{"formula": "monoclinic LaBr2Cl", "sg": "No. 6", "xc": "hybrid DFT (HSE06)", "computed energy band gap [eV]": 4.8}
{"formula": "ordered ZrSTe0.25Se0.75", "case": "freestanding sheet", "xc": "DFT (PBEsol)", "computed energy band gap [eV]": 0.2}
{"formula": "monoclinic ordered In0.75Ga0.25Se", "sg": "No. 8", "xc": "PBE+D3(BJ)", "computed energy band gap [eV]": 0.3}
{"formula": "tetragonal ZrC", "sg": "No. 139", "xc": "DFT (PBE)", "computed energy band gap [eV]": 0.0}
{"formula": "tetragonal CrVO4(110) surface", "sg": "No. 109", "case": "9.1 Å film", "xc": "DFT (PBE)", "remark": "doubtful: the gap is so narrow that the bands may be crossed or inverted", "computed energy band gap [eV]": 0.1, "observed": "bulk CrVO4 (phase II): band gap 2.6 eV"}
{"formula": "PtNiGeSi", "case": "(110) slab, about 7 Å thick ({110} on the underlying tetragonal axes), with Hf for the outermost Ge", "xc": "DFT (PBEsol)", "computed energy band gap [eV]": 0.0}
{"formula": "monoclinic Si2GeO6", "sg": "No. 5", "xc": "PBE0@PBE", "computed energy band gap [eV]": 7.5}
{"formula": "tetragonal Mn2Al5(100) surface", "sg": "No. 127", "case": "13.2 Å film", "xc": "DFT-LDA", "computed energy band gap [eV]": 0.0}
{"formula": "GaN", "case": "(001) slab, about 8 Å thick, with Al for the outermost Ga", "xc": "DFT (PBE)", "computed energy band gap [eV]": 2.3}
{"formula": "Cu2GaBi", "sg": "P-6m2", "case": "(11-20) surface, 8.1 Å film", "xc": "DFT (PBEsol)", "computed energy band gap [eV]": 0.0}
{"formula": "triclinic SnSiGeO6", "sg": "No. 1", "xc": "r2SCAN+D3(BJ)", "computed energy band gap [eV]": 3.5}
{"formula": "ordered In0.5Al0.5Se", "case": "freestanding sheet", "xc": "hybrid DFT (HSE06)", "computed energy band gap [eV]": 2.5}
{"formula": "wurtzite InP(10-10) surface", "sg": "No. 186", "case": "3.6 Å film", "xc": "HSE06@PBE", "computed energy band gap [eV]": 2.4, "observed": "InP (P63mc): band gap 1.42 eV (nanostructure, 300 K, photoluminescence)"}
{"formula": "tetragonal LuTiN2(110) surface", "sg": "No. 123", "case": "4.5 Å film", "xc": "DFT (PBE)", "computed energy band gap [eV]": 0.0}
{"formula": "tetragonal NaBiS2", "sg": "No. 141", "xc": "PBE+D3(BJ)", "computed energy band gap [eV]": 0.9, "observed": "NaBiS2 (alloy, Fm-3m): band gap 1.4 eV (nanostructure, optical absorption)"}
{"formula": "wurtzite BP", "sg": "P63mc", "case": "(10-10) surface, 11.1 Å film", "xc": "DFT-LDA", "computed energy band gap [eV]": 0.5, "observed": "bulk BP (zinc blende, F-43m): band gap 2.0 eV"}
{"formula": "trigonal SrCd2Sb2(11-20) surface", "sg": "No. 164", "case": "9.4 Å film", "xc": "DFT (r2SCAN)", "computed energy band gap [eV]": 1.0}
{"formula": "monoclinic YNbO4(001) surface", "sg": "No. 13", "case": "10.5 Å film", "xc": "DFT (PBEsol)", "computed energy band gap [eV]": 3.5, "observed": "bulk YNbO4 (C2/c): band gap 4.1 eV"}
{"formula": "orthorhombic Pb2SnSe3", "sg": "No. 71", "xc": "DFT (PBEsol)", "computed energy band gap [eV]": 0.0, "observed": "Pb2SnSe3 (alloy, Fm-3m): band gap 0.1 eV (film, doped, 2 K, infrared Landau-level magneto-spectroscopy)"}
{"formula": "hexagonal ordered Sc2In0.5Ga0.5", "sg": "No. 187", "xc": "DFT-LDA", "computed energy band gap [eV]": 0.0}
{"formula": "rhombohedral NbVCO(11-20) surface", "sg": "No. 160", "case": "4.6 Å film", "xc": "DFT (r2SCAN)", "computed energy band gap [eV]": 0.0}
{"formula": "orthorhombic TaAsO5", "sg": "No. 62", "xc": "DFT (PBE)", "computed energy band gap [eV]": 3.1}
{"formula": "beta-Ga2O3(100) surface", "case": "6.0 Å film", "xc": "HSE06@PBE", "computed energy band gap [eV]": 3.9, "observed": "bulk Ga2O3 (β, C2/m): optical gap 4.7 eV (single crystal, (100) face, UV transmission)"}
{"formula": "rhombohedral GeSb2Se2Te2", "sg": "No. 160", "xc": "rev-vdW-DF2", "remark": "doubtful: the gap is so narrow that the bands may be crossed or inverted", "computed energy band gap [eV]": 0.1}